Calculated properties

In the lab, undoped BaTiO3 (P4mm) shows a band gap of 3.2 eV. PBEsol gives the neutral H interstitial (H_{i}) in orthorhombic perovskite barium titanate (simulation box of 30 atoms) a calculated widest gap near the Fermi level of 1.928 eV and a calculated gap between filled and empty levels of 0.000 eV.

In the lab, undoped GeO2 (rutile, P42/mnm) shows a band gap of 4.68 eV (10 K, optical absorption). PBE gives Cl substituting for O in rutile GeO2 (P42/mnm) (1 in 16) a calculated widest gap near the Fermi level of 0.913 eV and a calculated gap between filled and empty levels of 0.000 eV.

PBEsol predicts that substitutional Ga on the Ge site (Ga_{Ge}) in GeSi2 (C2/m) (8.33% Ga doping) has a calculated widest gap near the Fermi level of 0.445 eV and a calculated gap between filled and empty levels of 0.000 eV.

Experimentally, Bi0.5Na0.5TiO3 (rhombohedral perovskite, R3c) has a band gap of 3.3 eV. PBEsol gives sodium bismuth titanate (NaBiTi2O6) (R3) a calculated widest gap near the Fermi level of 2.736 eV and a calculated gap between filled and empty levels of 2.736 eV.

HSE06@PBE gives neutral Ge on the Si site (Ge_{Si}) (site 2 of 2) in Ge3Si3N8 (C2) (simulation box of 28 atoms) a calculated widest gap near the Fermi level of 4.412 eV and a calculated gap between filled and empty levels of 4.412 eV.

PBE gives Hf2ZrSe6 (R-3) a calculated widest gap near the Fermi level of 0.235 eV and a calculated gap between filled and empty levels of 0.235 eV.

PBEsol predicts that substitutional O on the F site (O_{F}) (1-fold site) in thallium tetrafluoroaluminate (TlAlF4) (P4/mmm) (12.5% O doping) has a calculated widest gap near the Fermi level of 2.729 eV and a calculated gap between filled and empty levels of 0.000 eV.

HSE06 predicts that neutral As on the In site (As_{In}) (site 2 of 3) in In3Al3PAs5 (Pmm2) (simulation box of 24 atoms) has a calculated widest gap near the Fermi level of 0.716 eV and a calculated gap between filled and empty levels of 0.716 eV.

PBE gives the neutral Li interstitial (Li_{i}) in HZO (HfZrO4) (P21/m) (simulation box of 24 atoms) a calculated widest gap near the Fermi level of 3.758 eV and a calculated gap between filled and empty levels of 0.058 eV.

Measurements on CdZn3O4 (alloy, P63mc) find a band gap of 2.46 eV (film, near-band-edge luminescence). PBE predicts that a neutral O vacancy (site 8 of 8) in CdZn3O4 (Cm) (32-atom cell) has a calculated widest gap near the Fermi level of 0.656 eV and a calculated gap between filled and empty levels of 0.656 eV.

When undoped ZnSe (F-43m) is measured, the band gap is 2.7 eV (bulk). PBE+D3 gives substitutional Bi on the Se site (Bi_{Se}) in zinc selenide (ZnSe) (I-4m2) (biaxial ε∥ = -1% on (001), doping level 1/16) a calculated widest gap near the Fermi level of 0.599 eV and a calculated gap between filled and empty levels of 0.000 eV.

HSEsol gives a neutral vacant P site (Va_{P}) (site 2 of 5) in GaAl4P5 (Cm) (simulation box of 30 atoms) a calculated widest gap near the Fermi level of 1.071 eV and a calculated gap between filled and empty levels of 0.000 eV.

PBEsol0 gives a neutral vacant Al site (Va_{Al}) (site 5 of 6) in Al6P5As (P3m1) (simulation box of 36 atoms) (remark: doubtful: the moment doesn't fit the electron count, so bands are partly filled on this k-mesh) a calculated widest gap near the Fermi level of 1.042 eV, a calculated gap between filled and empty levels of 0.000 eV, a net spin moment of the cell of 1.996 μB and a largest spin moment on one atom of 0.247 μB.

HSE06 predicts that neutral Al on the Sc site (Al_{Sc}) (site 1 of 2) in Sc4AlInN6 (Cmmm) (simulation box of 24 atoms) has a calculated widest gap near the Fermi level of 1.686 eV and a calculated gap between filled and empty levels of 1.686 eV.

PBE gives a neutral P interstitial in Al3PAs2 (Imm2) (54-atom cell) a calculated widest gap near the Fermi level of 0.375 eV and a calculated gap between filled and empty levels of 0.000 eV.

PBEsol predicts that substitutional C on the N site (C_{N}) (next to 1 Ge and 3 Si) in GeSi2N4 (Imma) (6.25% C doping) has a calculated widest gap near the Fermi level of 1.265 eV and a calculated gap between filled and empty levels of 0.000 eV.